Calculated properties

At the hybrid DFT (HSE06) level, antiferroelectric orthorhombic NaNbO₃ in Pbcm (on the r2SCAN structure) shows a theoretical band gap of 3.9 eV. Measurements on it find a band gap of 3.48 eV.
According to SCAN, B₆Ce in Pm3̄m has a volume of 10 Å³/atom. Experiment gives it a volume of 10.14 Å³/atom (298 K, diffraction).
At the B3LYP level, CsTmZnTe3 in Cmcm (on the r2SCAN+rVV10 structure) (remark: 4f levels left out) shows a theoretical least direct gap of 2.52 eV.
According to revPBE+D3, IrSe2 in Pnma has a volume of 19 Å³/atom. In the lab, it shows a volume of 19.35 Å³/atom (diffraction).
At the revPBE level, skutterudite RhSb₃ shows a bulk modulus of 84 GPa. When it is measured, the bulk modulus is 95 GPa (skutterudite).
According to RPBE, GaSb has a volume of 31 Å³/atom.
At the DFT-PBEsol level, spinel N₄Sn₃ shows an isotropic shear modulus of 98.5 GPa, an isotropic Young's modulus of 249 GPa, an isotropic Poisson's ratio of 0.266, an elastic constant C11 of 264 GPa, an elastic constant C12 of 134 GPa and an elastic constant C13 of 134 GPa. When it is measured, the shear modulus is 64 GPa (γ, spinel, nanoindentation).
According to r2SCAN, at 300 K with vibrations, Ba₄O₁₀Ru₃ in Cmce has a volume of 15 Å³/atom.
At the DFT-PBEsol level, BiEuO₉W₂ in Pnma (remark: in its own antiferromagnetic order) shows a net moment of 0.0 μB/atom.
According to RPBE, gamma-TiAl in P4/mmm has an isotropic shear modulus of 68.0 GPa, an isotropic Young's modulus of 169 GPa, an isotropic Poisson's ratio of 0.241, an elastic constant C11 of 193 GPa, an elastic constant C12 of 55.3 GPa and an elastic constant C13 of 79.0 GPa. Experiment gives TiAl (L1_0, P4/mmm) a Young's modulus of 173 GPa (298 K). Experiment gives TiAl (γ, P4/mmm) a shear modulus of 70.1 GPa and a Poisson's ratio of 0.238.
According to r2SCAN0, CaMn₂O₄ marokite has a theoretical least direct gap of 4.87 eV.
According to r2SCAN+rVV10, corrected for spin-orbit coupling, Se₄Sn₂Sr in Fdd2 (remark: it relaxed far from the starting structure) has an energy of formation of -1.0 eV/atom.
At the revPBE level, GaTe₂Tl in I4/mcm shows a theoretical band gap of 0.8 eV. In experiments on it, the band gap is 0.84 eV (thermal gap from electrical transport).
According to BEEF-vdW, Na2MnGe2Se6 in I4/mcm has a lattice constant a of 7.985 Å and a lattice constant c of 19.395 Å. In experiments on Na2MnGe2Se6 (I4/mcm), a = 7.772, c = 19.077 Å (153 K, diffraction).
According to HSE06+D3, CeOs4P12 in Im-3 has a theoretical least direct gap of 0.40 eV. In the lab, it shows an optical gap of 0.3 eV (filled skutterudite, optical).
At the PBE+D3 level, MnNi in P4/mmm shows a volume of 11 Å³/atom. In experiments on it, the volume is 11.89 Å³/atom (diffraction).